First-principles data

1. (010)-oriented Ta2W4Mo surface (space group Cm, No. 8), d_slab = 9.0 Å: PET-OMat-S (machine-learned potential) surface energy 2.96 J/m²
2. τ-MnAl, point defect Cd_Al, 1/16 substitution: r2SCAN (remark: doubtful: the k-mesh, or the interpolation on it, may be too coarse) change in volume per atom 3.444 %
3. (110)-oriented B2 BeCu surface, d_slab = 3.8 Å: r2SCAN (remark: doubtful) density of states within about 0.2 eV of the Fermi level 0.421 states/eV per atom
4. CsBF4 (space group Pnma): LDA calculated widest gap near the Fermi level 7.515 eV, calculated gap between filled and empty levels 7.515 eV
5. Ca3Ag2Zn (space group Cmmm, No. 65): PBEsol volume 23.9 Å³ per atom
6. Ru5RhPt2 (space group P3m1), (11-20) surface, 5.4 Å film: HSE06 work function 4.76 eV
7. Sr4GeS5 (space group I4, No. 79), point defect Vac_Ge^0, 40-atom simulation cell: HSE06 mean outward shift of the defect site's first shell of neighbours 1.122 Å, largest shift of a host atom 1.122 Å
8. (11-20)-oriented MgHfAs2 surface (space group R3m, No. 160), d_slab = 5.7 Å: r2SCAN (remark: doubtful: the gap is so narrow that the bands may be crossed or inverted) calculated band gap 0.09 eV
9. Hf3Ti5N8 (space group R-3m, No. 166): AM05 density of states within about 0.4 eV of the Fermi level 0.381 states/eV per atom
10. U2SbN2 (space group I4/mmm, No. 139): rVV10 density of states within about 0.4 eV of the Fermi level 1.332 states/eV per atom, spin polarisation near the Fermi level 87.02 %, largest spin moment on one atom 1.185 μB
11. (001)-oriented Ni2SnAs surface (space group Pmmn, No. 59), d_slab = 6.5 Å: PBEsol (remark: doubtful) density of states within about 0.2 eV of the Fermi level 0.666 states/eV per atom
12. ZrSiO4 (space group I41/amd), Au substituting for Zr, 1 in 6: PBEsol (remark: doubtful) net spin moment of the cell 0.111 μB, largest spin moment on one atom 0.045 μB
13. SrRh2Zn (space group R-3m, No. 166): HSE06 calculated band gap 0.00 eV
14. TaMoTe4, point defect I_Te (site 2 of 4) in a sheet, 1/24 substitution: HSEsol density of states within about 0.4 eV of the Fermi level 0.290 states/eV per atom
15. (11-20)-oriented Ti2FeCoSb2 surface (space group R3m, No. 160), d_slab = 4.1 Å: r2SCAN (remark: doubtful) largest spin moment on one atom 2.385 μB
16. (001)-oriented CsYbI3 surface (space group Pnma, No. 62), d_slab = 4.2 Å: HSEsol (remark: 4f levels left out) electron affinity 2.33 eV
17. MgCd2HgS4 (space group Pm, No. 6), point defect Mg_Cd^0 (site 1 of 2), relative to the pure elements, supercell of 32 atoms: HSE06 (remark: doubtful: it includes the strain energy of another functional's geometry) defect formation energy -1.59 eV
18. (110)-oriented GdHg surface (space group Pm-3m, No. 221), d_slab = 15.7 Å: PBEsol net moment 3.70 μB per atom
19. BeGeN2 (space group Pna21), (100) surface, 7.7 Å film: PBEsol calculated smallest direct gap 1.384 eV [lab value: bulk BeGeN2 (Pmc21): band gap 4.9 eV (powder, diffuse reflectance)]
20. Al2B6N5P3 (space group P3m1, No. 156), point defect S_P (site 1 of 3), S doping level: 8.33%: TM (remark: doubtful) net spin moment of the cell 0.349 μB, largest spin moment on one atom 0.005 μB
21. (100)-oriented LaCoGe3 surface (space group I4mm, No. 107), d_slab = 4.3 Å: PBEsol work function 4.22 eV
22. Fe3Pt (space group Pm-3n, No. 223), point defect Vac_Fe^0, 32-atom simulation cell: r2SCAN mean outward shift of the defect site's first shell of neighbours -0.021 Å, largest shift of a host atom 0.126 Å
23. Na2PbGeSe4 (space group Cm), neutral Na vacancy, 32-atom cell, from the pure elements: PBEsol defect formation energy 2.49 eV
24. NbSnS2Se2 (space group P-3m1, No. 164), point defect Sb_Sn, 1/4 substitution: optB88-vdW density of states within about 0.4 eV of the Fermi level 0.390 states/eV per atom